Cu1 In1 Pd2 (#139) was studied in DFT (r2SCAN), where its average volume per atom equals 15.2 Å^3/atom. O7 Sn2 Ta2 (#9) was studied in DFT (r2SCAN), where its average volume per atom equals 13.9 Å^3/atom. Experimentally, O7 Sn2 Ta2 (Fd-3m) has a volume of 13.04 Å³/atom (diffraction). Within r2SCAN+rVV10, I2 Si1 (#11) is found to have an average volume per atom of 39.0 Å^3/atom. ordered Cs1.5Rb0.5O (#166) was studied in r2SCAN+rVV10, where its average volume per atom equals 31.1 Å^3/atom. Ca1 I2 O6 (#4) was studied in DFT (r2SCAN), where its average volume per atom equals 16.8 Å^3/atom. Measurements on Ca1 I2 O6 (P21/c) find a volume of 15.66 Å³/atom (diffraction). antiperovskite K3OI was studied in r2SCAN+rVV10, where its average volume per atom equals 28.9 Å^3/atom. In experiments on it, the volume is 29.49 Å³/atom (diffraction). Cl2 O1 Ti1 (#44) was studied in r2SCAN+D4, where its average volume per atom equals 19.7 Å^3/atom. Ag1 Br1 Cl1 (#2) was studied in DFT (LDA), where its average volume per atom equals 23.7 Å^3/atom. B2 K3 Nb3 O12 (#157) was studied in r2SCAN+rVV10, where its average volume per atom equals 13.1 Å^3/atom. In the lab, it shows a volume of 13.16 Å³/atom (diffraction). Au1 In1 Y1 (#189) was studied in DFT (r2SCAN), where its average volume per atom equals 22.8 Å^3/atom. Measurements on it find a volume of 22.24 Å³/atom (diffraction). Within r2SCAN+rVV10, As2 Au2 K3 Na1 (#11) is found to have an average volume per atom of 27.0 Å^3/atom. Within r2SCAN+rVV10, As2 Se6 Sn1 Tl2 (#147) is found to have an average volume per atom of 28.3 Å^3/atom. Within DFT (r2SCAN), LuRu3C (Pm-3m) is found to have an average volume per atom of 13.8 Å^3/atom. Ca1 H3 Li1 (#221) was studied in DFT (r2SCAN), where its average volume per atom equals 9.4 Å^3/atom. Within r2SCAN+rVV10, Au1 Bi1 Cs2 (#63) is found to have an average volume per atom of 42.4 Å^3/atom. Within DFT (r2SCAN), KCu4P2 (Cmmm) is found to have an average volume per atom of 17.4 Å^3/atom. Au1 Cd1 Mg1 (#107) was studied in DFT (PBEsol), where its average volume per atom equals 18.3 Å^3/atom. Zr2CSb (P63/mmc) was studied in DFT (PBEsol), where its average volume per atom equals 17.5 Å^3/atom. Cl4 In1 Na3 (#160) was studied in DFT (r2SCAN), where its average volume per atom equals 25.4 Å^3/atom. Within r2SCAN+rVV10, Ti2O3F2·4H2O (#12) is found to have an average volume per atom of 9.5 Å^3/atom. Within DFT (r2SCAN), Cu1 S4 V2 (#227) is found to have an average volume per atom of 17.1 Å^3/atom. Within r2SCAN+rVV10, In1 N5 Si2 Ti2 (#166) is found to have an average volume per atom of 12.1 Å^3/atom. Within DFT (r2SCAN), Ca1 F2 H1 Na1 (#166) is found to have an average volume per atom of 14.6 Å^3/atom. Within DFT (r2SCAN), As1 Cs2 Cu1 (#63) is found to have an average volume per atom of 35.0 Å^3/atom. Zr2Nb5Zn (P4/mmm) was studied in DFT (r2SCAN), where its average volume per atom equals 18.8 Å^3/atom. Within r2SCAN+rVV10, Br1 Gd2 O4 Sb1 (#123) is found to have an average volume per atom of 17.5 Å^3/atom. Within DFT (PBEsol), Lu1 S6 Zr3 (#12) is found to have an average volume per atom of 20.2 Å^3/atom. Within DFT (r2SCAN), ordered Sr0.5Ca3.5Pd (#225) is found to have an average volume per atom of 37.4 Å^3/atom. In2 Na1 Rh1 (#63) was studied in DFT (r2SCAN), where its average volume per atom equals 21.5 Å^3/atom. Sr2Ca2SnSe5 (C2) was studied in DFT (r2SCAN), where its average volume per atom equals 28.6 Å^3/atom. Al1 Cl6 Cs2 Na1 (#225) was studied in r2SCAN+rVV10, where its average volume per atom equals 26.4 Å^3/atom. K1 Sc1 Te2 (#166) was studied in hybrid DFT (HSE06), where its average volume per atom equals 32.5 Å^3/atom.